V7O13 (P-1): calculated and measured properties

Formation energy
- calculated, r2SCAN meta-GGA: -2.659 eV/atom
- calculated, HSE06 hybrid DFT: -2.624 eV/atom
- calculated, r²SCAN+U: -2.485 eV/atom
- calculated, r²SCAN+U+rVV10: -2.491 eV/atom
- lab: -4811.5 kJ/mol, or -2.4934 eV/atom (formation enthalpy, 298 K)

Volume
- calculated, r2SCAN meta-GGA: 9.92 Å³/atom
- calculated, HSE06 hybrid DFT: 10.06 Å³/atom
- calculated, r²SCAN+U: 10.07 Å³/atom
- calculated, r²SCAN+U+rVV10: 9.97 Å³/atom
- lab: 9.93 Å³/atom (diffraction)